K2TiSi6O15 (Cc): calculated and measured properties

Volume. Experiment gives 13.73 Å³/atom (diffraction). Calculations give 13.81 Å³/atom with r²SCAN.